Computed values

Fe₃NV (P4/mmm, No. 123) by r²SCAN => crystal density 7.07 g/cc, formation energy with respect to competing phases 134 meV per atom, cohesion energy 5.10 eV atom⁻¹, density of states at the Fermi energy 0.59 per eV per atom
AuNa₅Sb₂ (R-3m, No. 166) by r2SCAN+rVV10 => K0 26 GPa
TlF (Pbcm) by a fit to the RPA's screening (on r2SCAN's bands) => reciprocal screening length 1.15 Å⁻¹
NbSe₃Tl (P6₃mc, No. 186) by r2SCAN+rVV10 => crystal density 6.60 g/cc, formation energy with respect to competing phases 81 meV per atom, cohesion energy 4.14 eV atom⁻¹, density of states at the Fermi energy 0.13 per eV per atom
AgO (P4₂/mmc, No. 131), spin polarisation off by PBE => formation enthalpy -0.10 eV atom⁻¹; vs experiment: AgO (P21/c): formation enthalpy = -0.063 eV per atom (at 298 K)
TaV₂ Laves phase (Fd-3m, No. 227) by r²SCAN => formation enthalpy -0.12 eV atom⁻¹
As₂K₂Ni (Cmcm, No. 63) by r²SCAN => formation enthalpy -0.37 eV atom⁻¹
Al₂SiTm₅ (Fmmm, No. 69) by PBEsol => non-f band gap (PBEsol, valence from the Hubbard-I limit) 0.0 eV
BaCu₂Se₄Ti (P2/c, No. 13) by HSEsol => net spin moment 0.00 μB per atom
Cl₃CrTl (P3₁21, No. 152) by r2SCAN+U => formation enthalpy -1.29 eV atom⁻¹
Fe₂K₆O₅ (Cm, No. 8) by r²SCAN => crystal density 2.75 g/cc, formation energy with respect to competing phases 5 meV per atom, cohesion energy 3.66 eV atom⁻¹
Ni₂RbS₂ (I4/mmm, No. 139) by r²SCAN (remark: metallic, and in good metals electrons carry most of the heat) => Debye velocity vD 2.88 km s⁻¹, longitudinal sound velocity along the fastest direction 4.78 km s⁻¹, slowest speed of sound in any crystal direction 2.44 km s⁻¹, longitudinal acoustic impedance of the polycrystalline aggregate 20.6 MRayl, Cahill minimum thermal conductivity κ_min at 300 K 0.70 W m-1 K-1